| crystal | symmetry | functional | remark | volume [Å³/atom] | measured |
|---|---|---|---|---|---|
| rhombohedral GeSb₂Se₄ | R-3m | GGA-PBEsol | - | 23.5 | - |
| tetragonal indium metal | I4/mmm | GGA-PBE | - | 28.0 | volume 26.14 Å³/atom (diffraction) |
| Sr2HfPbO6 | P4/mmm | GGA-PBEsol | - | 14.4 | - |
| monoclinic PdTaNbS₆ | Cm | PBE+D3(BJ) | - | 18.5 | - |
| Ag2Ti3TeP6O24 | R3 | r²SCAN | - | 13.1 | - |
| trigonal WSSe | P-3m1 | MACE-MPA-0+D3(BJ) (machine-learned potential) | - | 18.9 | - |
| ε-indium(II) selenide | P-6m2 | PBE+D3(BJ) | - | 29.0 | - |
| TiIrSi2 | Pmc21 | PET-OMat-S (machine-learned potential) | - | 14.4 | - |
| orthorhombic SrCuO₂ | - | GGA-PBEsol | - | 14.1 | - |
| cubic NaLiO | F-43m | SevenNet-l3i5+D3(BJ) (machine-learned potential) | - | 11.1 | - |
| tetragonal PbSnTe₂ | P4/mmm | r²SCAN | - | 33.5 | - |
| Al3In3SbAs4P | Cm | SevenNet-0 (machine-learned potential) | - | 26.9 | - |
| Ge2BiSb3Te2Se6 | Cm | GGA-PBEsol | - | 28.1 | - |
| YNiAl | P-62m | r²SCAN | - | 18.0 | - |
| monoclinic ordered Al₀.₆Ga₀.₄As₀.₂Sb₀.₈ | Cm | r²SCAN | - | 27.9 | - |
| D03 Fe₃Ni | - | SevenNet-l3i5 (machine-learned potential) | - | 11.6 | - |
| L12 Ni₃Fe | - | GGA-PBE | - | 11.1 | volume 11.14 Å³/atom (diffraction) |
| orthorhombic PtNiSi₂ | Pmn2₁ | GGA-PBEsol | - | 13.4 | - |
| monoclinic ordered Ga₀.₆Al₀.₄As₀.₂Sb₀.₈ | Cm | SevenNet-0 (machine-learned potential) | - | 28.7 | - |
| rhombohedral dimolybdenum nitride | R-3m | GGA-PBE | - | 12.2 | Mo2N (I41/amd): volume 11.76 Å³/atom (diffraction) |
| cubic Ca₂CrReO₆ | Fm-3m | PET-OMat-S (machine-learned potential) | - | 11.9 | - |
| 1T-tin(IV) selenide | P-3m1 | PBE+D3(BJ) | - | 25.6 | volume 25.73 Å³/atom (diffraction) |
| In3AlO6 | R3 | LDA | - | 11.2 | - |
| CuAu-I Al₀.₅Ga₀.₅As | - | GGA-PBEsol | doubtful | 22.8 | - |